Calculated properties

[DFT (r2SCAN)] IrLiCs2H6 [No. 225]: formation energy per atom = -0.34 eV per atom
[the Bethe-Salpeter equation (on r²SCAN's bands)] LuBr3 [No. 194]: total oscillator strength f_tot of the first bright exciton = 1.57 per nm³, singlet–triplet energy gap ΔE_ST = 32.8 meV, lowest bright exciton oscillator strength for optimally polarised light = 4.7 per nm³, BSE-calculated electron–hole binding energy of the lowest-lying spin-singlet exciton = 0.779 eV, splitting between the lowest singlet and the lowest bright exciton = 332 meV
[DFT (r2SCAN)] ZrNiS2 [No. 156]: net magnetic moment μ = 0.00 μB/atom
[r²SCAN+rVV10] CsIn2Bi2 [I4/mmm]: transport spin polarization (negative if minority spins dominate) = 0.0 %, √⟨v_F²⟩ = 10.17 10⁵ m/s, lowest intraband plasma frequency over all polarization directions = 0.97 eV, ρλ figure of merit = 43.1 10⁻¹⁶ Ω m², product of bulk resistivity and mean free path along the most favourable axis = 29.6 10⁻¹⁶ Ω m², ρλ along the worst axis = 465.3 10⁻¹⁶ Ω m²
[DFT (r2SCAN)] AuY2 [No. 62]: formation energy per atom = -0.71 eV per atom
[DFT (r2SCAN)] AlGaIn2P4 [No. 121] (remark: without LO-TO splitting): ω_max(Γ) = 406 cm⁻¹
[r²SCAN+rVV10] NdTlTe2 [No. 166]: mean atomic volume = 36.1 Å3/atom
[DFT (r2SCAN)] AgCrSe2 [R3m]: maximum local moment m_max = 2.93 Bohr magnetons, volume magnetization μ_0M = 0.00 T, energy of the lowest non-ferromagnetic order relative to the ferromagnetic state = -2 meV per magnetic atom [expt.: ordered moment = 2.53 μB (hexagonal delafossite-type, polar R3m, for Cr, 1.5 K, neutron powder diffraction), saturation moment per atom = 0.7 μB (hexagonal delafossite-type, polar R3m, single crystal, in a saturating field, pulsed-field magnetization)]
[r²SCAN+rVV10] TlCs2AsI6 [No. 148]: net magnetic moment μ = 0.00 μB/atom
[DFT (r2SCAN)] ZnNaP [No. 62]: m*_DOS,e = 1.46 m_0, electron effective mass in the lightest direction = 0.31 m_0, heaviest principal electron mass = 1.02 m_0, energy separation to the next conduction band at the CBM = 0.00 eV, hole density-of-states effective mass = 1.19 m_0, m_h* along the lightest direction = 0.54 m_0
[DFT (r2SCAN)] RuMn3N [No. 221]: √⟨v_F²⟩ = 2.72 10⁵ m/s
[isotropic Eliashberg theory in r²SCAN] TbSc4S5 [R-3m]: isotropic Eliashberg T_c = 7.6 K